{"formula": "ordered Si₀.₅Ge₀.₅", "sg": "R3m, no. 160", "xc": "GFN1-xTB (tight binding)", "average volume per atom [A^3/atom]": 23}
{"formula": "HfWO5", "sg": "Pm", "case": "-2% biaxial strain in the (010) plane", "xc": "PET-OMat-S (machine-learned potential)", "average volume per atom [A^3/atom]": 14}
{"formula": "Sn₂NiFe", "sg": "P6/mmm, no. 191", "case": "at 12 GPa", "xc": "PET-OMat-S (machine-learned potential)", "average volume per atom [A^3/atom]": 16}
{"formula": "Pd₂LaSi", "sg": "R-3m, no. 166", "xc": "PET-OMat-S (machine-learned potential)", "average volume per atom [A^3/atom]": 20}
{"formula": "In₃AsSb₂", "sg": "I-4m2, no. 119", "xc": "DFT-PBEsol", "average volume per atom [A^3/atom]": 32}
{"formula": "Al₃Cu₂Ag", "sg": "Fmm2, no. 42", "case": "+1.6% biaxial strain in the (001) plane", "xc": "EAM (force field)", "average volume per atom [A^3/atom]": 16}
{"formula": "MoTiHf₂N₄", "sg": "P4mm, no. 99", "case": "at 3 GPa", "xc": "DFT-PBE", "average volume per atom [A^3/atom]": 11}
{"formula": "ordered W₀.₅Mo₀.₅Pt", "sg": "Pmm2, no. 25", "xc": "DFT (r2SCAN)", "average volume per atom [A^3/atom]": 15}
{"formula": "CdPbRb₂Cl₆", "sg": "P4/mmm, no. 123", "xc": "DFT-PBEsol", "average volume per atom [A^3/atom]": 32}
{"formula": "TiS3", "sg": "P21/m", "case": "-0.75% biaxial strain in the (001) plane", "expt.": "unstrained TiS3 (P21/m): volume = 18.12 Å³/atom (293 K, diffraction)", "xc": "PET-MAD-S 1.6+D3(BJ) (machine-learned potential)", "average volume per atom [A^3/atom]": 18}
{"formula": "ordered Nb₀.₅Ta₀.₅Si", "sg": "Pmmm, no. 47", "xc": "PET-OMat-S (machine-learned potential)", "average volume per atom [A^3/atom]": 16}
{"formula": "SnZrPb₂O₆", "sg": "Pmm2, no. 25", "xc": "DFT (r2SCAN)", "average volume per atom [A^3/atom]": 14}
{"formula": "ordered W₀.₇₅Mo₀.₂₅S₂", "sg": "Imm2, no. 44", "case": "+2.25% biaxial strain in the (010) plane", "xc": "GFN1-xTB (tight binding)", "average volume per atom [A^3/atom]": 18}
{"formula": "ordered Sn₀.₅Ge₀.₅S", "sg": "P4/mmm, no. 123", "xc": "DFT (r2SCAN)", "average volume per atom [A^3/atom]": 22}
{"formula": "KHAs2O6", "sg": "P21/c", "case": "+3.6% biaxial strain in the (100) plane", "expt.": "unstrained KHAs2O6 (P21/c): volume = 13.29 Å³/atom (293 K, diffraction)", "xc": "PET-OMat-S (machine-learned potential)", "average volume per atom [A^3/atom]": 15}
{"formula": "ZrNb3Si4", "sg": "Pmm2", "xc": "DFT-PBE", "average volume per atom [A^3/atom]": 16}
{"formula": "CuAu₃I₄", "sg": "R-3m, no. 166", "xc": "PET-OMat-S (machine-learned potential)", "average volume per atom [A^3/atom]": 26}
{"formula": "Ge₂N₂O", "sg": "Cmc2₁, no. 36", "expt.": "volume = 13.68 Å³/atom (diffraction)", "xc": "DFT-PBE", "average volume per atom [A^3/atom]": 14}
{"formula": "PtNiAl2", "sg": "P21", "case": "+0.8% biaxial strain in the (010) plane", "xc": "DFT-PBEsol", "average volume per atom [A^3/atom]": 13}
{"formula": "InBaNaP₂", "sg": "P-4m2, no. 115", "xc": "PET-OMAD-S (machine-learned potential)", "average volume per atom [A^3/atom]": 34}
{"formula": "cubic perovskite LAO", "case": "+1.5% uniaxial strain along [110]", "expt.": "unstrained LaAlO3 (Pm-3m): volume = 11.11 Å³/atom (diffraction)", "xc": "DFT-PBE", "average volume per atom [A^3/atom]": 11}
{"formula": "Zn₅MgS₆", "sg": "P3m1, no. 156", "xc": "MACE-MPA-0+D3(BJ) (machine-learned potential)", "average volume per atom [A^3/atom]": 20}
{"formula": "Na₂H₂SbCl", "sg": "Pm, no. 6", "case": "at 2 GPa", "xc": "DFT-PBE", "average volume per atom [A^3/atom]": 20}
{"formula": "cubic cesium silver bismuth bromide", "xc": "optB88-vdW", "average volume per atom [A^3/atom]": 37}
{"formula": "NbHf₃Se₈", "sg": "Pm-3m, no. 221", "case": "at 4.5 GPa", "xc": "PET-OMat-S (machine-learned potential)", "average volume per atom [A^3/atom]": 22}
{"formula": "GeSi₂N₄", "sg": "P2₁/m, no. 11", "xc": "DFT-PBE", "average volume per atom [A^3/atom]": 11}
{"formula": "MoW₂Nb₂", "sg": "I4/mmm, no. 139", "case": "+4.5% biaxial strain in the (001) plane", "xc": "PET-OMat-S (machine-learned potential)", "average volume per atom [A^3/atom]": 18}
{"formula": "AlBaGe", "sg": "P-6m2, no. 187", "case": "+1.5% biaxial strain in the (0001) plane", "xc": "DFT-PBEsol", "average volume per atom [A^3/atom]": 28}
{"formula": "Cd₃STe₂", "sg": "I-4m2, no. 119", "xc": "DFT-PBE", "average volume per atom [A^3/atom]": 32}
{"formula": "Ga2AlN3", "sg": "P3m1", "case": "-1.5% biaxial strain in the (0001) plane", "xc": "DFT-PBEsol", "average volume per atom [A^3/atom]": 11}
{"formula": "HfTiV2O8", "sg": "Cmm2", "case": "+1% biaxial strain in the (010) plane", "xc": "DFT-PBEsol", "average volume per atom [A^3/atom]": 11}
{"formula": "B2 ZnAg", "expt.": "volume = 15.72 Å³/atom (diffraction)", "xc": "DFT-PBEsol", "average volume per atom [A^3/atom]": 15}